- RuCoCuAl in P4mm: hybrid DFT (HSE06) (remark: doubtful: the run may have ended in a false, metastable or unconverged electronic or spin state) magnetic moment 0.64 μB/atom
- Co9Cu5 in Amm2, +3.6% biaxial strain in the (001) plane, other dimensions held: DFT-PBEsol average distance from each atom to its closest neighbor 2.488 Å, shortest Cu–neighbor distance in the first coordination shell 2.491 Å, maximum distance from Cu to its first-shell neighbors 2.584 Å
- CH3N3O2S in P-1: r2SCAN+D3(BJ) (remark: doubtful) hole effective mass m_h* harmonically averaged over directions 4.455 m₀
- Hf2Ni2AlAs in I-42d, +1% strain applied along the [001] axis: GW (G0W0 from HSE06) computed E_gap 1.05 eV
- Co3PtAl2 in Cm: HISS (remark: doubtful) cell volume per atom 13.4 Å³/atom
- C2H9N4O4P in Cc, under 2 GPa pressure: r2SCAN+D3(BJ) cell volume per atom 8.1 Å³/atom; vs experiment: C2H9N4O4P (Cc) at ambient pressure: volume = 9.31 Å³/atom (293 K, diffraction)
- Gd2Ag2In in P4/mbm, constrained to the Gd2Ni2In lattice: DFT-PBEsol density of states within about 0.2 eV of the Fermi energy 0.675 states/eV per atom, spin polarization near the Fermi level -10.52 %, largest local spin magnetic moment μ_spin 6.996 μ_B
- MoIr3Si5 in P3m1: hybrid DFT (HSE06) cell volume per atom 15.6 Å³/atom
- cubic lanthanum gallium oxide: DFT-PBEsol cell volume per atom 11.6 Å³/atom; vs experiment: LaGaO3 (Pnma): volume = 11.78 Å³/atom (diffraction)
- ordered In0.25Al0.75P in Amm2: DFT (r2SCAN) electron effective mass 0.33 m₀
- silver aluminum ditelluride (AgAlTe2) in I-42d, under 1.5 GPa pressure: hybrid DFT (HSE06) computed smallest direct gap 2.198 eV; vs experiment: AgAlTe2 (chalcopyrite, I-42d) at ambient pressure: band gap = 2.27 eV (300 K)
- Rb3VSeTe3 in R3m: hybrid DFT (HSE06) computed E_gap 1.61 eV
- GaSc2N3 in Cmcm, +3% biaxial strain in the (100) plane, other dimensions held: DFT-PBEsol (remark: doubtful: two programs disagree under PBEsol) elastic strain energy 25.27 meV atom⁻¹
- Mo2Al3 in I4/mmm, constrained to the Fe2Al3 lattice: DFT-PBEsol (remark: doubtful) density of states within about 0.2 eV of the Fermi energy 0.832 states/eV per atom
- Sc2In2Al3N7 in Cm, -2.4% strain applied along the [010] axis: DFT-PBEsol electron effective mass 0.86 m₀
- Nb8Fe in Fmmm: DFT (r2SCAN) cell volume per atom 17.1 Å³/atom